Calculated properties

At the DFT (r2SCAN) level, calcium dicarbide (CaC2) (space group I4/mmm) shows a volume per atom of 15.9 Å³ per atom. Experiment gives CaC2 (P-1) a volume of 16.32 Å³/atom (diffraction).

At the DFT (r2SCAN) level, Mg2NiSc (space group Cmcm) shows a mass density of 3.33 g cm⁻³, a decomposition energy (negative if stable) of 66 meV atom⁻¹, an E_coh of 3.20 eV/atom and an electronic DOS g(EF) of 0.69 per eV per atom.

According to DFT (r2SCAN), Ag3VO4 (space group C2/c) has an E_form of -1.26 eV/atom.

According to DFT (r2SCAN), CaN3Nb2 (space group P63/mcm) has a mass density of 6.52 g cm⁻³, a decomposition energy (negative if stable) of 15 meV atom⁻¹, an E_coh of 6.25 eV/atom and an electronic DOS g(EF) of 0.04 per eV per atom.

According to DFT (r2SCAN), LiInMo2O8 (space group C2/c) has a r2SCAN electronic dielectric constant of 4.61.

At the a photodiode's simulation (drift-diffusion, with HSE06's gap and AMSET on r²SCAN's bands) level, AgCs5Se27Ti6 (space group P31c) shows a photodiode 3 dB bandwidth of 0.33 GHz, an efficiency-bandwidth product of 0.33 GHz, a saturation photocurrent density of 23.2 A/cm² and a quantum efficiency at a wavelength of 670 nm of 100 %.

According to r²SCAN+rVV10, the (110) surface of orthorhombic ZnSnN2 (space group Pna21) has a WF of 5.13 eV. In experiments on ZnSnN2 (Pna21), the work function is 4.04 eV (film, (001) face, UPS).

At the DFT (r2SCAN) level, Bi2CaZn (116) (space group I4/mmm) shows a γ_surf of 0.43 J/m².

According to r²SCAN+U, CuO10P2Ti2 (space group P21/c) has a bulk elastic modulus of 118 GPa.

At the DFT (r2SCAN) level, CoNi (space group R-3m) shows an E_form of 0.02 eV/atom.

At the DFT (r2SCAN) level, Mg3NiO4 (space group Pm-3m) shows a theoretical electronic band gap of 2.85 eV.

According to DFT (r2SCAN), B2 yttrium monosulphide has an a* minus b* in the CIE L*a*b* colour space of -0.1.

According to G₀W₀@r²SCAN, CuMnO2 (space group C2/m) (start: r²SCAN) has a G₀W₀(r²SCAN) bandgap of 1.59 eV, a G0W0/r2SCAN lowest spin-allowed direct bandgap of 1.84 eV, a CBM exchange splitting ΔEex (G₀W₀/r²SCAN) of 0.00 eV and a VBM spin splitting from G0W0 with an r2SCAN starting point of 0.00 eV.

According to Meep, on r²SCAN with the gap of G₀W₀@r²SCAN, orthorhombic aluminium molybdate (gap: G0W0, wavelength: 193, period: 100, width: 30, height: 150) has a wire-grid polarisation extinction ratio for 193 nm light of 0.4 dB and a wire-grid polarizer transmittance at 193 nm of 95 %.

At the DFT (r2SCAN) level, SrFe2OS2 (space group Pmmn) shows a Λ at κ_cum/κL = 0.5 (r2SCAN phonon BTE, 300 K) of 33.4 nm and a 4-phonon to total scattering rate ratio for heat-carrying modes (phonon BTE, r2SCAN, 300 K) of 8.1 %.

At the DFT (r2SCAN) level, ordered Cd0.2Zn0.8O (100) (space group Cmc21) shows a γ_surf of 1.08 J/m².